{"compound": "YHfB4", "space_group": "P6/mmm, hexagonal", "system": "(1+1) SL", "method": "HSE06", "calculated energy band gap [eV]": 0.00}
{"compound": "Ba3NBi", "space_group": "P63/mmc", "system": "on the lattice of Ba3NSb", "method": "HISS", "calculated energy band gap [eV]": 1.68}
{"compound": "LiB", "space_group": "P63/mmc", "method": "HSEsol", "calculated energy band gap [eV]": 0.00}
{"compound": "Ga3BP4", "space_group": "P-4m2, tetragonal", "method": "r2SCAN", "calculated energy band gap [eV]": 0.89}
{"compound": "Na2CdSnSTe3", "space_group": "Cm, monoclinic", "system": "at the lattice parameters of Na2ZnSnSTe3", "method": "HSE06", "calculated energy band gap [eV]": 1.18}
{"compound": "barium orthogermanate", "space_group": "I4/mmm, tetragonal", "system": "ε_[001] = -1%, uniaxial", "method": "rSCAN", "calculated energy band gap [eV]": 3.12}
{"compound": "B7P3As2Sb2", "space_group": "R3m", "method": "GW (G₀W₀@r²SCAN)", "calculated energy band gap [eV]": 0.76}
{"compound": "Al2B3N4As", "space_group": "Imm2, orthorhombic", "method": "HSE06", "calculated energy band gap [eV]": 1.28}
{"compound": "cubic perovskite barium stannate", "observed": "band gap = 2.99 eV (cubic perovskite, single crystal, 300 K, optical absorption)", "method": "RS-DDH", "calculated energy band gap [eV]": 3.05}
{"compound": "ScAl3N4", "space_group": "Amm2, orthorhombic", "system": "ε_biax = -1% in the (010) plane", "method": "PBEsol", "calculated energy band gap [eV]": 2.84}
{"compound": "2H delafossite silver aluminate", "observed": "AgAlO2 (β, cristobalite type): band gap = 2.83 eV", "method": "GLLB-SC", "calculated energy band gap [eV]": 2.62}
{"compound": "YCd2AsO6", "space_group": "R3, rhombohedral", "method": "HSE06", "calculated energy band gap [eV]": 3.55}
{"compound": "Sc3AlN4", "space_group": "Pm-3m", "system": "at 5 GPa", "method": "QSGW", "calculated energy band gap [eV]": 1.47}
{"compound": "Pt4SeS3", "space_group": "I-42m, tetragonal", "method": "HSE06", "calculated energy band gap [eV]": 1.56}
{"compound": "AgCuGa2O4", "space_group": "P-6m2, hexagonal", "system": "at 4.5 GPa", "method": "RS-DDH", "calculated energy band gap [eV]": 2.05}
{"compound": "NaAlAsH", "space_group": "P63mc, hexagonal", "system": "at 6 GPa", "method": "PBE0", "calculated energy band gap [eV]": 3.39}
{"compound": "rock-salt SrO", "space_group": "Fm-3m", "observed": "band gap = 5.8 eV", "method": "DD-RSH-CAM", "calculated energy band gap [eV]": 6.43}
{"compound": "Ga4AlBN6", "space_group": "R3, rhombohedral", "method": "HSE06", "calculated energy band gap [eV]": 4.07}
{"compound": "half-Heusler TiIrSb", "observed": "optical gap = 2.4 eV (diffuse reflectance)", "method": "PBEsol+DMFT", "calculated energy band gap [eV]": 0.81}
{"compound": "Rb2Mg2PSb", "space_group": "P4mm, tetragonal", "method": "GW (G₀W₀@r²SCAN)", "calculated energy band gap [eV]": 2.12}
{"compound": "C40 tantalum disilicide", "space_group": "P6422, hexagonal", "observed": "band gap = 0 eV (a metal, no gap)", "method": "MS-PBEl", "calculated energy band gap [eV]": 0.00}
{"compound": "Sc4AsSb2Bi", "space_group": "P2/m", "system": "-2.4% biaxial strain in the (001) plane", "method": "HSE06", "calculated energy band gap [eV]": 0.00}
{"compound": "HfAuCu4", "space_group": "F-43m, cubic", "system": "ε_biax = -1% in the (001) plane", "method": "HSE06", "calculated energy band gap [eV]": 0.00}
{"compound": "CdZn4S5", "space_group": "R3m, rhombohedral", "observed": "CdZn4S5 (alloy, F-43m): band gap = 3.25 eV (film, 190 nm, optical absorption)", "method": "HSE06", "calculated energy band gap [eV]": 2.74}
{"compound": "CaClI", "space_group": "C2/m", "system": "-1.5% uniaxial strain along [001]", "method": "GW (G₀W₀@HSE06)", "calculated energy band gap [eV]": 6.81}
{"compound": "Ba2LaRuO6", "space_group": "R-3", "system": "+1% uniaxial strain along [11-20]", "method": "PBEsol", "remark": "not the ground state; doubtful: the gap is so narrow that the bands may be crossed or inverted", "calculated energy band gap [eV]": 0.12}
{"compound": "Hg2InAlBr4", "space_group": "P1", "system": "on the lattice of Hg2InAlCl4", "method": "HSE06", "calculated energy band gap [eV]": 1.01}
{"compound": "GeSnS2Se2", "space_group": "Cm, monoclinic", "method": "rVV10", "calculated energy band gap [eV]": 0.18}
{"compound": "PdAu2Sn4", "space_group": "R-3m, rhombohedral", "system": "ε_[0001] = +2%, uniaxial", "method": "PBEsol", "calculated energy band gap [eV]": 0.00}
{"compound": "Hg5S3SeTe", "space_group": "R3m, rhombohedral", "system": "at the lattice parameters of Cd5S3SeTe", "method": "HSE06", "calculated energy band gap [eV]": 0.00}
{"compound": "Ga5N2As3", "space_group": "Imm2, orthorhombic", "method": "TASK", "calculated energy band gap [eV]": 0.00}
{"compound": "K3AuS2", "space_group": "R-3c", "method": "LDA", "calculated energy band gap [eV]": 2.55}